Crystal  Space group  System  Theory  Remark  Result  measured
Hf3PbB  Pm-3m  compare: mixture  BEEF-vdW  -  formation energy in BEEF-vdW -0.206 eV per atom; spread of the formation energy over BEEF-vdW's ensemble 0.120 eV per atom; spread of the energy above the mixture of its competing phases 30 meV per atom; share of the ensemble in which it lies below the mixture of its competing phases 0.0 %  -
Y2CF2  P-3m1  -  r2SCAN meta-GGA  -  volume 14.7 Å³ per atom  -
CaSbO₂I  Cmcm, orthorhombic  -  DFT (PBEsol)  -  energy of formation -1.91 eV per atom  -
BaAgN  I4/mmm, tetragonal  -  r2SCAN+rVV10  -  energy of formation -0.33 eV per atom  -
TiAu₂PdO₆  C2/m, monoclinic  -  rev-vdW-DF2  -  energy of formation -1.08 eV per atom  -
GeO₂ doped to 10^15.1 cm⁻³ with aluminum, grown at 1000 °C in 10^0 bar of hydrogen with the anion chemical potential a fraction 1 of the way from the anion-poor to the anion-rich limit, and subsequently annealed at 1000 °C  -  -  HSE (33% exact exchange) defect energies in mass-action equations  hydrogen from H2 or its compound with the anion, whichever gives it the lower chemical potential; an upper limit  log10 of the compensating charge per cm³ 12  -
Nb₂MgSr₃O₉  P3̄c1, trigonal  species: CO2  r2SCAN meta-GGA  -  energy given off on taking up CO2 1.37 eV per molecule; mass that the first step takes up as CO2 16.0 %  -
In₂CaS₄  P3̄m1, trigonal  -  r2SCAN+rVV10  -  energy of formation -1.21 eV per atom  -
CuScO2, doped with 10^20.4 cm⁻³ Zn, grown at 1100 °C with anion share 0.8 and copper share 1  -  -  VASP (PBEsol with hybrid band edges)  -  log10 of the holes per cm³ 17.54; log10 of the compensating charge per cm³ 20.27; log10 of the solubility per cm³ 20.04; supersaturation 0.112 eV  -
Tm₂LiAsS₂  P3̄m1, trigonal  -  HSE06 hybrid DFT  -  energy of formation -1.92 eV per atom  -
DyNa₂Cl₅  P2₁/c, monoclinic  -  r2SCAN+rVV10  -  volume 26.4 Å³ per atom  -
YTi6Rh3  P4/nmm  -  r2SCAN meta-GGA  -  volume 17.1 Å³ per atom  -
ThCuCsTe₃  Cmcm, orthorhombic  -  r2SCAN+rVV10  -  density 6.25 g/cm³; energy above competing phases -42 meV/atom; cohesive energy 4.32 eV/atom  -
ordered WSe₁.₅S₀.₅ (001)  P2₁/m, monoclinic  -  r2SCAN+rVV10  -  surface energy 0.19 J/m²  -
Ga₅NiPa  P4/mmm, tetragonal  -  r2SCAN meta-GGA  -  net moment 0.00 μB per atom  -
Ra3BiBO3  P-421m  -  r2SCAN+rVV10  -  computed band gap 1.42 eV  -
B2 HfPt  Pm-3m  (110) surface  DFT (PBE)  -  surface energy 1.40 J/m²  -
WHgO₄  C2/c, monoclinic  -  HSE06 hybrid DFT  -  computed band gap 3.74 eV  -
10 µm of 2H-GaN, doped to 7e15 cm⁻³  -  -  VASP (PBE)  -  breakdown voltage 1220 V; log10 of the tunnelling current at breakdown -2.20 A/cm²; electrons' drift velocity at breakdown 1.12 10⁷ cm/s  -
H3CO–Si–Si(O)–SH dimers at +1% strain  -  -  Quantum ESPRESSO (PBE, equivalent core)  -  Si 2p shift of the left atom 0.75 eV  -
BiAuCa  P4/nmm, tetragonal  -  r2SCAN+rVV10  -  volume 26.6 Å³ per atom  BiAuCa (F-43m): volume = 26.80 Å³/atom (diffraction)
TaOF₃  Cmcm, orthorhombic  -  r2SCAN+rVV10  -  computed band gap 4.14 eV  -
SnPtYLi  F4̄3m, cubic  -  DFT (PBEsol)  -  energy of formation -0.95 eV per atom  -
RbLaCu2Sb2  P-3m1  (0001) surface, another cut  r2SCAN meta-GGA  -  surface energy 0.63 J/m²  -